First-principles data

## orthorhombic intermetallic Sc2Mn2Ni3Rh [Fmmm]
r²SCAN results
average volume per atom: 14.2 A^3/atom

## W2IrRh5 [Amm2]
LDA results
density of states within about 0.4 eV of the Fermi energy: 0.697 states/eV per atom

## orthorhombic BSeCl [Amm2]
r²SCAN+D3(BJ) results
average volume per atom: 24.4 A^3/atom

## rhombohedral hafnium vanadium molybdenum oxide (HfV2MoO6) [R3]
PET-OMat-S (machine-learned potential) results
lowest Γ-point phonon frequency excluding acoustic modes (imaginary reported as negative): 149.6 cm⁻¹

## tetragonal intermetallic MgLaCu [P4/nmm]
r²SCAN results
ρλ figure of merit for c-axis transport: 35.22 10⁻¹⁶ Ω m²

## trigonal ordered Zr0.5Ti0.5S2 [P-3m1]
r²SCAN+rVV10 results
average volume per atom: 21.1 A^3/atom

## trigonal ordered In0.5Al0.5P [P3m1], (0001) in-plane biaxial strain of +3%
PBEsol+D3(BJ) results
E(ε) − E(0): 19.87 meV atom⁻¹
⟨σ_∥⟩ (tension positive): 4.514 GPa

## rhombohedral tin bismuth telluride (SnBi2Te4) [R-3m]
rVV10 results
remark: without LO-TO splitting
ω_max(Γ): 132 cm⁻¹
observed: highest zone-centre phonon 131 cm⁻¹ (single crystal, Raman at 514 nm)

## monoclinic nickel tungsten boride (NiW3B4) [Cm]
AM05 results
density of states within about 0.2 eV of the Fermi energy: 0.376 states/eV per atom

## orthorhombic ordered Cs0.5Rb0.5LiHgSe2 [Cmm2]
PET-MAD-S 1.6 (machine-learned potential) results
G_Hill: 9.07 GPa
modulus of elasticity (Hill average): 23.33 GPa
ν_VRH: 0.286
v_L (polycrystal): 2.397 km/s
transverse elastic wave velocity in the polycrystal: 1.313 km/s
Debye temperature from elastic wave velocities: 140.3 K

## cubic MgTe (magnesium telluride) [F-43m], (111) in-plane biaxial strain of -2%
LDA results
average volume per atom: 32.3 A^3/atom
observed: unstrained MgTe (P63mc): volume 32.42 Å³/atom (diffraction)

## Li2PbBr4 [C2/m]
r²SCAN results
average distance from the Br site to the atoms in its nearest-neighbour shell: 2.556 Å

## Co2RhNi3Zn6 [Immm]
LDA results
remark: doubtful: it includes the strain energy of another functional's geometry
enthalpy of formation: -0.23 eV atom⁻¹

## Nb5Si [Cmmm]
GGA-PBEsol results
density of states within about 0.4 eV of the Fermi energy: 0.872 states/eV per atom

## monoclinic intermetallic Na4Ni5Pd [Cm]
GGA-PBEsol results
density of states within about 0.4 eV of the Fermi energy: 1.105 states/eV per atom
DOS spin polarization near E_F: -42.89 %
G_Hill: 25.45 GPa
modulus of elasticity (Hill average): 66.62 GPa
largest normal-mode wavenumber at the simulation cell's Brillouin-zone center: 317.1 cm⁻¹
largest local magnetic moment (spin contribution): 0.496 μB

## tetragonal silver zinc lead sulfide (Ag2ZnPbS4) [I-4], (001) in-plane biaxial strain of -0.5%
HSE06 results
calculated electronic band gap: 0.81 eV

## orthorhombic intermetallic IrAl5 [Pmmm], (010) in-plane biaxial strain of +1.6%
HSE06 results
density of states within about 0.2 eV of the Fermi energy: 0.311 states/eV per atom
E(ε) − E(0): 4.518 meV atom⁻¹
⟨σ_∥⟩ (tension positive): 3.416 GPa

## CuGaC4N4 [P-43m], +1.5% uniaxial strain along [111], other dimensions held
GGA-PBEsol results
E(ε) − E(0): 0.912 meV atom⁻¹
stress along the uniaxial loading direction (positive for tension): 1.003 GPa

## orthorhombic K3H2F [Immm]
SevenNet-l3i5 (machine-learned potential) results
remark: without LO-TO splitting
ω_max(Γ): 705 cm⁻¹

## rhombohedral KCO3 (potassium peroxydicarbonate) [R-3c]
MS2 results
density of states within about 0.2 eV of the Fermi energy: 1.086 states/eV per atom

## trigonal CaTlO6Cl [P312]
GGA-PBEsol results
elastic tensor component C33: 109.0 GPa
elastic tensor component C44: 25.60 GPa
ν_VRH: 0.340
v_L (polycrystal): 4.985 km/s
transverse elastic wave velocity in the polycrystal: 2.456 km/s
Debye temperature from elastic wave velocities: 352.7 K

## tetragonal intermetallic SrScPd2Al [I-4m2]
GGA-PBEsol results
bulk modulus B: 78 GPa

## rhombohedral intermetallic BaPdAlGa [R3m]
PET-MAD-S 1.6 (machine-learned potential) results
elastic tensor component C44: 17.11 GPa
ν_VRH: 0.314
v_L (polycrystal): 4.066 km/s
transverse elastic wave velocity in the polycrystal: 2.116 km/s
Debye temperature from elastic wave velocities: 240.5 K

## TaNbWRu3 [Pm]
GGA-PBEsol results
density of states within about 0.2 eV of the Fermi energy: 0.475 states/eV per atom
G_Hill: 99.76 GPa
modulus of elasticity (Hill average): 267.6 GPa
unscreened plasma energy averaged over polarisation directions: 3.536 eV
direction-averaged resistivity scaling figure of merit (ρ_0λ): 17.56 10⁻¹⁶ Ω m²
ν_VRH: 0.341

## Ta6NiPt3 [Amm2], +1.5% biaxial strain in the (100) plane
PET-OMat-S (machine-learned potential) results
average volume per atom: 17.1 A^3/atom

## trigonal ordered MoS0.5Se1.5 [P-3m1]
r²SCAN+rVV10 results
lowest Γ-point phonon frequency excluding acoustic modes (imaginary reported as negative): -249.6 cm⁻¹

## tetragonal intermetallic SrCa2Zn [P4/mmm]
GGA-PBEsol results
enthalpy of formation: -0.08 eV atom⁻¹

## trigonal BaP2O6 (barium metaphosphate) [P-31m]
GGA-PBEsol results
static dielectric constant ε_0: 10.5

## hexagonal hafnium zirconium molybdenum nitride (HfZrMoN3) [P-6m2]
GGA-PBEsol results
density of states within about 0.4 eV of the Fermi energy: 0.538 states/eV per atom
G_Hill: 110.6 GPa
modulus of elasticity (Hill average): 294.7 GPa
elastic tensor component C11: 473.9 GPa
elastic tensor component C12: 175.1 GPa
elastic tensor component C13: 211.0 GPa

## orthorhombic intermetallic ZrTa3Zn2 [Fmm2]
HSE06 results
enthalpy of formation: 0.02 eV atom⁻¹

## cubic antiperovskite Ba3SnO
r²SCAN results
average volume per atom: 32.7 A^3/atom
observed: volume 32.34 Å³/atom (diffraction)

## rhombohedral Bi2Se3 [R-3m], -3% uniaxial strain along [0001]
r²SCAN+D3(BJ) results
average volume per atom: 28.5 A^3/atom
observed: unstrained Bi2Se3 (R-3m): volume 28.38 Å³/atom (diffraction)